formula  space group  case  functional  remark  mean atomic volume [Å³ per atom]  measured
Ga4N3Bi  P-4m2, tetragonal  -  PBE  -  16.1  -
SrCaNiF6  Aea2, orthorhombic  -  PBE+U  -  14.3  -
GeHfO2S  P4/mmm, tetragonal  -  PBEsol  -  16.5  -
Na2GeO3  Cmc21, orthorhombic  at 10 GPa  PBEsol  -  12.3  Na2GeO3 (Cmc21) at ambient pressure: volume 13.78 Å³/atom (diffraction)
ordered In0.25Al0.75Sb0.5As0.5  Amm2, orthorhombic  -  r²SCAN+D3(BJ)  -  27.0  -
ordered In0.25Ga0.25Al0.5N  I-4, tetragonal  [100] axis strained uniaxially by -2.4%  PET-MAD-S 1.6 (machine-learned potential)  -  11.7  -
CsW3Cl9  P-3, trigonal  biaxially strained by +0.8% in the (0001) plane  r2SCAN  -  26.9  -
DyMnSi  Pnma, orthorhombic  -  PET-OMat-S (machine-learned potential)  doubtful: it relaxed to a cell whose proportions differ from the given one's by over 8%  18.0  -